{"formula": "ZrNb5C4", "sg": "C2/m, no. 12", "case": "Be interstitial (Be_i)", "xc": "DFT (r2SCAN)", "binding energy of one added Be atom [eV]": -0.29, "volume that one added Be atom takes up [Å³]": 7.5, "change of the cell's net moment with one Be atom added [μB]": 0.00}
{"formula": "InSbTe4", "sg": "C2/m, no. 12", "case": "neutral Te vacancy (VTe), Te-rich", "xc": "r²SCAN+rVV10", "defect formation energy [eV]": 0.39}
{"formula": "wurtzite-stannite Ag2HgSnS4", "xc": "G0W0 with spin-orbit coupling", "theoretical band gap [eV]": 0.94, "measured": "band gap 1.32 eV (wurtzite-stannite)"}
{"formula": "BaZn11", "sg": "I41/amd, no. 141", "case": "(101) slab", "xc": "DFT (r2SCAN)", "work function [eV]": 3.34}
{"formula": "Er5Si3", "sg": "P63/mcm", "case": "(10-10) surface", "xc": "DFT (r2SCAN)", "surface energy [J/m²]": 1.47}
{"formula": "La2IrO6", "sg": "P21/c", "xc": "DFT-PBEsol", "density [g/cm³]": 7.33, "energy above competing phases [meV/atom]": -15}
{"formula": "cadmium phosphate", "sg": "P21/c, no. 14", "case": "(001) slab", "xc": "DFT (r2SCAN)", "surface energy [J/m²]": 0.61}
{"formula": "MgIn2Te2Se2", "sg": "C2, no. 5", "xc": "HSE06+D3", "volume [Å³ per atom]": 30.3}
{"formula": "K2ZnSnSe4", "sg": "I-42m, no. 121", "xc": "DFT (r2SCAN)", "volume [Å³ per atom]": 27.6}
{"formula": "Ti2CuIn", "sg": "P4/mmm, no. 123", "case": "(100) slab", "xc": "r²SCAN+rVV10", "surface energy [J/m²]": 1.86}
{"formula": "NiGe8As7Te20", "sg": "Cm, no. 8", "xc": "r²SCAN+rVV10", "energy of formation [eV per atom]": -0.01}
{"formula": "magnesium orthostannate", "sg": "P4122, no. 91", "xc": "DFT (r2SCAN)", "shear modulus [GPa]": 75, "Young's modulus [GPa]": 192}
{"formula": "ordered Ga0.875Al0.125MoO4", "sg": "Fmm2, no. 42", "xc": "r²SCAN+U", "net moment [μB per atom]": 0.00}
{"formula": "CdSnSbP", "sg": "Cc", "case": "Pd on Sn's site", "xc": "the study of a defect (r²SCAN+rVV10, against HSE06's band edges)", "defect's formation energy in mid-gap, under the growth that favours it [eV]": 2.18}
{"formula": "Co3Ni2", "sg": "R-3m, no. 166", "xc": "DFT (r2SCAN)", "energy of formation [eV per atom]": 0.01}
{"formula": "Cs2Mg3SnP4", "sg": "P-3m1, no. 164", "xc": "r²SCAN+rVV10", "density [g/cm³]": 3.51, "cohesive energy [eV/atom]": 3.16}
{"formula": "Zr6ON", "sg": "R-3, no. 148", "xc": "DFT (r2SCAN)", "energy of formation [eV per atom]": -1.28}
{"formula": "ordered In0.75Al0.25P", "sg": "P-43m, no. 215", "xc": "hybrid DFT (HSE06)", "theoretical least direct gap [eV]": 2.01, "theoretical band gap with spin-orbit coupling [eV]": 1.98, "measured": "In0.75Al0.25P (alloy, P63mc): band gap 2.05 eV (nanostructure, 300 K, cathodoluminescence)"}
{"formula": "Rb2HgSe2", "sg": "Pbam", "xc": "QSGW with the vertex", "band gap by QSGW with the vertex [eV]": 3.78, "least direct gap by QSGW with the vertex [eV]": 3.78}
{"formula": "Co14Pd", "sg": "P42/mnm, no. 136", "xc": "DFT (r2SCAN)", "density [g/cm³]": 9.13, "energy above competing phases [meV/atom]": 111, "cohesive energy [eV/atom]": 4.58, "states at Fermi level [per eV per atom]": 0.90}
{"formula": "yavapaiite-type BaGe(PO4)2", "sg": "C2/m, no. 12", "case": "(11-2) slab", "xc": "r²SCAN+rVV10", "semilocal electron affinity [eV]": 2.79, "semilocal ionisation energy [eV]": 8.16}
{"formula": "MgCoGa2", "sg": "Cmcm, no. 63", "case": "(001) slab, nonmagnetic calculation", "xc": "DFT (r2SCAN)", "surface energy [J/m²]": 1.31}
{"formula": "Mg2Pt3In", "sg": "Cmmm, no. 65", "xc": "r²SCAN+rVV10", "density [g/cm³]": 12.96, "energy above competing phases [meV/atom]": 1, "cohesive energy [eV/atom]": 4.90, "states at Fermi level [per eV per atom]": 0.19}
{"formula": "GeAsTe3", "sg": "P21/m", "xc": "r²SCAN+rVV10", "energy of formation [eV per atom]": 0.02}